Computed values

1. Ag3CuS2 in I41/a: r2SCAN meta-GGA calculated smallest valence-to-conduction band gap at the same k-point 1.374 eV; vs lab value: Ag3CuS2 (I41/amd): optical gap 1.05 eV (at room temperature, by diffuse reflectance, on a powder)
2. La2Ni3ZnSb4 in P-4m2, +0.5% uniaxial strain along [110]: DFT (PBEsol) V/N 20 A^3/atom
3. PdCu2Te6 in P-31m, no. 162, +1.5% equibiaxial strain in (0001), other strain components zero: DFT (PBEsol) DOS near E_F (about ±0.2 eV) 0.528 states/eV per atom, energy difference ΔE with respect to the unstrained lattice 5.130 meV per atom, half-trace of the in-plane stress tensor (compression negative) 2.334 GPa
4. ordered Hf0.8Ti0.2SSe in P3m1, no. 156, biaxially strained by -1% in the (0001) plane: r2SCAN+D3(BJ) V/N 23 A^3/atom